DFT results

Compound; Symmetry; System; measured; Functional; Remark; Result
ordered Sn₀.₇₅Si₀.₂₅O₂; Immm, no. 71; -; -; GGA-PBEsol; -; "transverse speed of sound in a polycrystal 3.764 km/s; elastic Debye temperature 562.5 K"
SrAuAl3; I4mm; -; -; HSE06 hybrid DFT; doubtful: it includes the strain energy of another functional's geometry; formation energy -0.51 eV per atom
KYSSe; R3m, no. 160; -; -; GGA-PBEsol; -; bulk modulus 43 GPa
Cs₂SeF₄Cl₂; I4/m, no. 87; -; -; TPSS; -; hole mass (harmonic mean over directions) 3.812 m_e
MoSi₂; Cmcm, no. 63; -; -; HSEsol; -; density of states within about 0.2 eV of the Fermi level 0.277 states/eV per atom
Hg₄Zn₂SeTe₅; Cm, no. 8; -; -; r2SCAN meta-GGA; -; theoretical band gap 0.00 eV
Sr₆Sb₂AsBr₃; C2/m, no. 12; -; -; GGA-PBEsol; doubtful; "mean electronic relative permittivity 6.551; long-wavelength refractive index (mean over directions) 2.559"
CsAuF6; R-3; -3% biaxial strain in the (10-10) plane, other dimensions held; unstrained CsAuF6 (R-3): highest zone-centre phonon = 640 cm⁻¹ (powder, infrared absorption); r2SCAN meta-GGA; without LO-TO splitting; highest zone-center phonon frequency 628 cm⁻¹
Mg₆In₂N; Fm3̄m, no. 225; -; -; SCAN+rVV10; -; density of states within about 0.2 eV of the Fermi level 0.426 states/eV per atom
ZrS₂; P6₃mc, no. 186; (0001) plane strained biaxially by -4.5%; -; DFT-LDA; -; theoretical smallest direct gap 1.315 eV
MgSiSe₃; R3̄, no. 148; -; -; PBEsol+SOC; -; volume 21.0 Å³ per atom
FrLi₃S₂; P3̄m1, no. 164; -; -; PET-MAD-S 1.6 (machine-learned potential); -; formation energy -1.13 eV per atom
MgBe₃P₂N₆; P1, no. 1; -; -; r2SCAN meta-GGA; -; mean distance from Be to its 4 nearest neighbours 1.781 Å
ScIn₂N₃; P3m1, no. 156; (0001) plane strained biaxially by +1%; -; r2SCAN meta-GGA; -; "lattice constant a 3.553 Å; lattice constant c 8.483 Å; density 5.670 g/cm³; mean distance to the nearest neighbour 2.138 Å; shortest distance from In to its first shell of neighbours 2.165 Å; longest distance from In to its first shell of neighbours 2.182 Å"
LaMnCoGe₂; I4̄m2, no. 119; -; -; HSE06 hybrid DFT; doubtful; "highest zone-centre vibration of the computed cell 425.7 cm⁻¹; energy of mixing from LaMn2Ge2 and LaCo2Ge2 in the I4/mmm structure -94.12 meV/atom"
MgRh₂PtB; P4/mmm, no. 123; -; -; AM05; -; density of states within about 0.2 eV of the Fermi level 0.711 states/eV per atom